Simulation summary

| Formula | Space group | Method | Eg (QSGW with vertex corrections) [eV] | Minimum direct band gap from QSGW with vertex corrections [eV] | observed |
|---|---|---|---|---|---|
| hexagonal lanthanum oxide | - | QSGW with the vertex | 6.42 | 6.55 | band gap 6.0 eV; La2O3 (C-form, Ia-3): optical gap 5.6 eV (film, onset of strong absorption, UV absorption edge) |
| 3C-aluminum nitride | - | QSGW with the vertex | 5.79 | 6.53 | band gap 5.34 eV (zincblende); AlN (F-43m): smallest direct gap 5.93 eV (film, spectroscopic ellipsometry) |
| cadmium diarsenide | I4_122 | QSGW with the vertex | 0.90 | 1.43 | band gap 1.0 eV (298 K) |
| Ba2HfO4 | I4/mmm | QSGW with the vertex | 6.32 | 6.55 | - |
| Sc3GaO6 | R-3 | QSGW with the vertex | 8.34 | 8.41 | - |
| In2GeTe | I-42d | QSGW with the vertex | 0.57 | 0.57 | - |
| Cs2CdSnTe4 | I-42m | QSGW with the vertex | 2.12 | 2.61 | - |
| CaTiGeO5 | C2/c | QSGW with the vertex | 5.65 | 5.70 | - |
| CrVO4-type indium vanadate | - | QSGW with the vertex | 5.87 | 5.89 | - |